Computed values

formula & space group & case & functional & remark & result & experiment \\
\hline
Sn$_{3}$Cd$_{2}$O$_{8}$ & C2/m & - & r²SCAN & - & lattice constant a 10.94 Å; lattice constant b 6.327 Å; lattice constant c 5.387 Å; density 6.620 g/cm³; mean distance to the nearest neighbour 2.087 Å; β of the conventional cell 107.5 ° & - \\
Ga$_{2}$In$_{2}$Se$_{3}$Te & P3m1 & Si at the Ga position (SiGa) (next to 1 In and 3 Se), on 1 of 8 sublattice sites & PBE+D3(BJ) & - & lattice constant a 3.999 Å; lattice constant c 16.30 Å; mean distance from the doped site to its 4 nearest neighbours 2.445 Å; change in volume per atom 0.116 % & - \\
ditungsten boride & I4/mcm & - & GGA-PBEsol & - & lattice constant a 5.538 Å; lattice constant c 4.748 Å; density 17.27 g/cm³; mean distance to the nearest neighbour 2.374 Å; shortest distance between two atoms 2.374 Å & a = 5.6, c = 4.7 Å (tetragonal), density 17.09 g/cm³ \\
BeGePAs & R3m & S at the As position (SAs), 25% S substitution & GGA-PBEsol & - & lattice constant a 3.710 Å; lattice constant c 18.29 Å; mean distance from the doped site to its 4 nearest neighbours 2.223 Å; change in volume per atom -1.017 % & - \\
HfZrN2 & P4/mmm & H substituting for N (next to 2 Hf and 4 Zr), 1 in 16 & r²SCAN & - & lattice constant a 3.213 Å; lattice constant c 4.557 Å; mean distance from the doped site to its 6 nearest neighbours 2.250 Å; change in volume per atom -0.082 % & - \\
Si$_{8}$CGe$_{7}$ & P1 & - & r²SCAN & - & lattice constant a 5.386 Å; lattice constant b 6.584 Å; lattice constant c 10.09 Å & - \\
Heusler Co$_{2}$MnGe & - & Ni at the Co position (NiCo), 6.25% Ni substitution & GGA-PBE & - & lattice constant a 5.741 Å; mean distance from the doped site to its 8 nearest neighbours 2.508 Å; change in volume per atom 0.497 % & - \\
GaInAsSb & R3m & Se at the As position (SeAs), on 1 of 7 sublattice sites & LDA & - & lattice constant a 4.315 Å; lattice constant c 20.98 Å; mean distance from the doped site to its 4 nearest neighbours 2.690 Å; change in volume per atom 1.359 % & - \\
SnPt2Se6 & P-3m1 & Cl substituting for Se (site 1 of 3), 1 in 24 & r2SCAN+D3(BJ) & - & lattice constant a 3.754 Å; lattice constant c 16.84 Å; mean distance from the doped site to its 3 nearest neighbours 2.573 Å; change in volume per atom 0.361 % & - \\
BiSbSeTe$_{2}$ & P2/m & I at the Te position (ITe) (next to 2 Bi and 1 Sb), 25% I substitution & r2SCAN+D3(BJ) & - & lattice constant a 7.782 Å; lattice constant b 4.217 Å; lattice constant c 10.41 Å; mean distance from the doped site to its 3 nearest neighbours 3.236 Å; change in volume per atom 3.164 % & - \\
ullmannite-type PdSbS & P213 & - & GGA-PBE & - & lattice constant a 6.267 Å; density 7.024 g/cm³; mean distance to the nearest neighbour 2.538 Å; shortest distance between two atoms 2.525 Å & a = 6.185 Å \\
Ru$_{3}$Ta & Pm-3m & - & r²SCAN & - & lattice constant a 3.877 Å; density 13.79 g/cm³; mean distance to the nearest neighbour 2.742 Å; shortest distance between two atoms 2.742 Å & - \\
Ta$_{2}$Si$_{3}$C$_{5}$ & I-4m2 & N at the C position (NC) (site 2 of 3), 10% N substitution & GGA-PBEsol & - & lattice constant a 3.163 Å; lattice constant c 23.43 Å; mean distance from the doped site to its 4 nearest neighbours 1.969 Å; change in volume per atom -1.161 % & - \\
ZnCd$_{3}$S$_{4}$ & Amm2 & - & GGA-PBEsol & - & lattice constant a 4.027 Å; lattice constant b 8.087 Å; lattice constant c 11.46 Å; density 4.724 g/cm³; mean distance to the nearest neighbour 2.424 Å; mean distance from Cd to its 4 nearest neighbours 2.513 Å & - \\
W$_{4}$S$_{3}$Se$_{5}$ & P3m1 & As at the S position (AsS) (site 3 of 3), 11.1% As substitution & r2SCAN+D3(BJ) & - & lattice constant a 3.259 Å; lattice constant c 25.56 Å; mean distance from the doped site to its 3 nearest neighbours 2.520 Å; change in volume per atom 0.262 % & - \\
In5N2P3 & Cm & Pb substituting for In (site 4 of 5), 1 in 15 & r²SCAN & - & lattice constant a 6.806 Å; lattice constant b 3.930 Å; lattice constant c 16.41 Å; mean distance from the doped site to its nearest neighbour 2.222 Å; change in volume per atom 1.288 % & - \\
InAl2P3 & I-4m2 & - & GGA-PBEsol & - & lattice constant a 3.962 Å; lattice constant c 16.81 Å & - \\
Hf2ZrC3 & Immm & S substituting for C (site 2 of 2), 1 in 15 & GGA-PBE & - & lattice constant a 3.328 Å; lattice constant b 4.709 Å; lattice constant c 9.983 Å; mean distance from the doped site to its 6 nearest neighbours 2.497 Å; change in volume per atom 2.520 % & - \\
scandium(III) oxide & - & (0001)-oriented film, thickness t ≈ 7 Å & GGA-PBEsol & - & lattice constant a 3.067 Å; mean distance to the nearest neighbour 2.024 Å; height between the outermost atoms 4.612 Å & - \\
WSSe & R3m & - & PBE+D3(BJ) & - & lattice constant a 3.220 Å; lattice constant c 18.55 Å; density 8.820 g/cm³; mean distance to the nearest neighbour 2.452 Å; mean spacing of the layers 6.184 Å & - \\
zinc-blende aluminium phosphide & - & - & GGA-PBEsol & - & lattice constant a 5.467 Å; density 2.355 g/cm³; mean distance to the nearest neighbour 2.367 Å; mean distance from Al to its 4 nearest neighbours 2.367 Å & a = 5.451 Å (cubic), density 2.4 g/cm³ (cubic, 300 K) \\
alpha-MnS & Fm-3m & - & GGA-PBE & not the ground state & lattice constant a 5.107 Å; density 4.337 g/cm³; mean distance to the nearest neighbour 2.554 Å; shortest distance between two atoms 2.554 Å & a = 5.223 Å (α, rock-salt (B1), above the Neel temperature), density 4 g/cm³ (green form) \\
delta′-NbN & P63/mmc & O substituting for N, 1 in 18 & GGA-PBEsol & - & lattice constant a 2.956 Å; lattice constant c 5.523 Å; mean distance from the doped site to its 6 nearest neighbours 2.229 Å; change in volume per atom 0.242 % & - \\
O3-RhNaO$_{2}$ & R-3m & Ca at the Na position (CaNa), 25% Ca substitution & GGA-PBEsol & - & lattice constant a 3.191 Å; lattice constant c 14.87 Å; mean distance from the doped site to its 6 nearest neighbours 2.359 Å; change in volume per atom 1.395 % & - \\
cadmium germanium phosphide chalcopyrite & - & Tl at the Cd position (TlCd), on 1 of 8 sublattice sites & GGA-PBEsol & - & lattice constant a 5.751 Å; lattice constant c 10.89 Å; mean distance from the doped site to its 4 nearest neighbours 2.621 Å; change in volume per atom 1.542 % & - \\
Zn$_{2}$SSe & P3m1 & As at the Se position (AsSe), +3% equibiaxial strain parallel to (0001), As doping level 25% & GGA-PBEsol & - & lattice constant a 3.997 Å; lattice constant c 6.311 Å; mean distance from the doped site to its 4 nearest neighbours 2.423 Å; change in volume per atom 0.727 % & - \\
In2GaP2Bi & P3m1 & Si substituting for Bi, 1 in 4 & r²SCAN & - & lattice constant a 4.211 Å; lattice constant c 10.47 Å; mean distance from the doped site to its 4 nearest neighbours 2.459 Å; change in volume per atom -2.836 % & - \\
SnCdMgSiO$_{6}$ & R3 & Sb at the Mg position (SbMg), on 1 of 4 sublattice sites & GGA-PBEsol & - & lattice constant a 5.184 Å; lattice constant c 14.41 Å; mean distance from the doped site to its 6 nearest neighbours 2.298 Å; change in volume per atom 5.202 % & - \\
orthorhombic lead monoxide & - & - & PBE+D3(BJ) & - & lattice constant a 5.874 Å; lattice constant b 5.533 Å; lattice constant c 4.790 Å; density 9.524 g/cm³; mean distance to the nearest neighbour 2.256 Å; mean spacing of the layers 5.874 Å & a = 5.893, b = 5.49, c = 4.753 Å (orthorhombic beta, powder, 295 K, Pbcm setting, neutron diffraction, on the paper's own axes), density 9.64 g/cm³ (massicot (orthorhombic)) \\
HgCd$_{2}$SSe$_{2}$ & Imm2 & Ga at the Hg position (GaHg), on 1 of 5 sublattice sites & GGA-PBEsol & - & lattice constant a 4.221 Å; lattice constant b 4.295 Å; lattice constant c 17.86 Å; mean distance from the doped site to its 4 nearest neighbours 2.419 Å; change in volume per atom -0.675 % & - \\
BiCuSeO & P4/nmm & - & r²SCAN & - & lattice constant a 3.922 Å; lattice constant c 9.028 Å & a = 3.927, c = 8.929 Å (ZrCuSiAs type) \\
InBAsBi & R3m & - & r²SCAN & - & lattice constant a 4.095 Å; lattice constant c 20.44 Å & - \\